Computed values

[PBE+D3(BJ)] SnZrSSe3 in Cm, Nb_Zr defect (site 2 of 2), 1 in every 6 substituted: substitution energy = 1.94 eV
[PBEsol] high-temperature clinoenstatite (MgSiO3) in C2/c, N substituting for O (3-fold site), 4.17% N: calculated widest gap near the Fermi level = 2.798 eV, calculated gap between filled and empty levels = 1.019 eV [experiment: undoped MgSiO3 (enstatite, Pbca): band gap = 8.8 eV (300 K, normal-incidence specular reflectance)]
[SevenNet-0+D3(BJ) (machine-learned potential)] Al4Y3LaO12 in Im-3m: formation energy = -3.37 eV/atom
[LDA] L12 Pt3Ti(111) slab, 4.5-Å-thick slab (remark: doubtful: it includes the strain energy of another functional's geometry): surface energy = 2.19 J/m2
[PBE] NiFe2Ru(110) slab in P4/mmm, 6.3-Å-thick slab: magnetic moment = 1.49 μB/atom
[PBE] ZnNiCaP2 in I-4m2, neutral H_i defect, relative to the pure elements, supercell of 25 atoms (remark: doubtful: it includes the strain energy of another functional's geometry): formation energy = 0.92 eV
[optB88-vdW] HfZr3O8 in P-4m2, neutral O vacancy (site 3 of 4), 48-atom cell, from the pure elements (remark: doubtful: it includes the strain energy of another functional's geometry): formation energy = 6.78 eV
[LDA] indium(III) antimonide: volume = 33.7 Å³/atom [experiment: volume = 33.85 Å³/atom (diffraction)]
[RPBE] ordered Ge0.25Si0.75(11-20) slab in R3m, 5.8 Å thick hydrogen-passivated film: electron affinity = 3.21 eV
[PBEsol] ordered Sc0.75In0.25N in I4/mmm, C_N defect (next to 2 In and 4 Sc), 12.5% C-doped (remark: doubtful): net spin moment of the cell = 0.154 μB, largest spin moment on one atom = 0.036 μB
[PET-OMat-S (machine-learned potential)] VAlC2 in P63mc: lowest optical phonon at the zone centre (negative if imaginary) = 121.3 cm⁻¹
[revPBE] corundum-type titanium sesquioxide(0001) slab in R-3c, 9.3-Å-thick slab: calculated band gap = 0.00 eV [experiment: bulk Ti2O3 (α, R-3c): band gap = 0.1 eV (approximate value)]
[HSE06] T2-MgAl2C2 in P-3m1, P substituting for C, 8.33% P: calculated widest gap near the Fermi level = 2.157 eV, calculated gap between filled and empty levels = 0.000 eV, net spin moment of the cell = 0.999 μB, largest spin moment on one atom = 0.016 μB
[r2SCAN] AgIn in C2/m, (100) surface, 9.6 Å film (remark: doubtful: the k-mesh, or the interpolation on it, may be too coarse): work function = 4.16 eV
[LDA] 2H-tungsten diselenide, Fe_W defect, doped with 25% iron and biaxially strained by +4.5% in the (0001) plane (remark: doubtful: the moment doesn't fit the electron count, so bands are partly filled on this k-mesh): net spin moment of the cell = 1.557 μB, largest spin moment on one atom = 1.846 μB
[LAK] rock-salt strontium selenide(110) slab in Fm-3m, 8.8-Å-thick slab (remark: doubtful: it includes the strain energy of another functional's geometry): surface energy = 0.81 J/m2